Computed values

compound; symmetry; system; theory; calculated smallest valence-to-conduction band gap at the same k-point [eV]; lab value
GaHgSbTe (11-20) surface; R3m, No. 160; 4.4 Å thick; HSE06 hybrid DFT; 2.176; -
TiLaNaO4 (100) surface; P4/nmm, No. 129; 9.4 Å thick; r2SCAN+D3(BJ); 3.063; -
CaBiO3; P21/c; (010) surface, 12.0 Å film; HISS; 3.781; -
Ag2SrTe2 (010) surface; C2/c, No. 15; 8.8 Å thick; HSE06 hybrid DFT; 1.885; -
Bi2OS2; C2/m, No. 12; freestanding sheet, 2 ML; r2SCAN+D3(BJ); 2.050; Bi2OS2 (P4/nmm): optical gap = 0.99 eV (from a Tauc plot that assumes a direct transition, at an unstated temperature, by diffuse reflectance, on a powder)
SnAlBaH (11-20) surface; P3m1, No. 156; 4.6 Å thick; vdW-DF-cx; 0.728; -
Na2CrO4 (sodium chromate(VI)); I-42m, No. 121; -; HSE06 hybrid DFT; 4.674; -
CdPb2S3 (100) surface; Imm2, No. 44; 8.4 Å thick; HISS; 2.187; -
K2PdF4 (potassium tetrafluoropalladate(II)); C2/m, No. 12; (110)-oriented surface, 10.0 Å thick; HSE06 hybrid DFT; 4.336; -
WMoSSe3; Pmc21; -; HSE12+SOC; 1.870; -
AlAg2BO4 (100) surface; I-4, No. 82; 7.2 Å thick; HSE06 hybrid DFT; 2.741; -
Na2KP; Pmmn, No. 59; -; HSE12; 1.082; -
HgCd4STe4 (11-20) surface; R3m, No. 160; 4.5 Å thick; HISS; 2.868; -
Zn2Cd3Te5 (010) surface; Cm, No. 8; 8.9 Å thick; BEEF-vdW; 1.513; Zn0.40Cd0.60Te (alloy, F-43m): band gap = 1.84 eV (film, 4.5 K, exciton photoluminescence plus binding energy)
HfBaSe3 (001) surface; Cmcm, No. 63; 13.0 Å thick; HSE06 hybrid DFT; 1.711; -
Hf3S3Se2Te; R3; sheet, 2 layers; r2SCAN+D3(BJ); 1.578; -
Rh2WO6; P42/mnm; (001) surface, 4.5 Å film; HSE06 hybrid DFT; 1.512; -
CdScCsBr6 (11-20) surface; P312, No. 149; 7.0 Å thick; HISS; 5.197; -
RbTlS; P3m1; -; BLYP; 1.640; -
LaI3 (lanthanum(III) iodide); Cmcm, No. 63; freestanding sheet, 3 ML; optB86b-vdW; 1.934; -
ZnCdS2 (100) surface; Pmn2_1, No. 31; 5.9 Å thick; r2SCAN meta-GGA; 2.697; -
Al2In3N3P2 (010) surface; Cm, No. 8; 3.6 Å thick; r2SCAN meta-GGA; 2.487; -
AlInSc2N4; P4/mmm, No. 123; -; DFT (PBEsol); 0.783; -
MoW3S8; Pm, No. 6; freestanding sheet, 2 ML; DFT-LDA; 1.625; Mo0.25W0.75S2 (alloy, P63/mmc): optical gap = 1.9 eV (1 layer, reflectance contrast at room temperature)